1. LiGaSSe (No. 156): PET-OMat-S (machine-learned potential) (remark: doubtful: it includes the strain energy of another functional's geometry) energy of formation -0.6 eV/atom
2. Au2In6Sn (No. 164): PBE+D3(BJ) density of states within about 0.4 eV of the Fermi level 0.325 states/eV per atom
3. RuNiGe2 (No. 31), -1% biaxial strain in the (010) plane: PET-OMat-S+D3(BJ) (machine-learned potential) volume 14 Å³/atom
4. yttrium(III) oxide (No. 114), +2.4% biaxial strain in the (110) plane: DFT (PBEsol) theoretical smallest direct gap 3.370 eV; vs lab value: unstrained Y2O3 (bixbyite, Ia-3): band gap 5.5 eV
5. Al5PAs3Sb (Imm2): DFT (PBE) volume 24 Å³/atom
6. RuCoSi4 (No. 166): DFT (PBE) density of states within about 0.2 eV of the Fermi level 0.333 states/eV per atom
7. 2H-gallium monophosphide: DFT (PBE) elastic constant C33 174.1 GPa, elastic constant C44 41.57 GPa, Poisson's ratio (Hill average) 0.227, Vickers hardness (empirical estimate) 7.632 GPa, longitudinal speed of sound in a polycrystal 5.977 km/s, transverse speed of sound in a polycrystal 3.551 km/s; vs lab value: GaP (F-43m): Poisson's ratio 0.31 (single crystal), longitudinal speed of sound 6.33 km/s, transverse speed of sound 3.75 km/s; GaP (zincblende, F-43m): hardness 940 kgf/mm², or 9.22 GPa
8. WSTe (Pm): GW (G0W0 from PBE) theoretical smallest direct gap 1.184 eV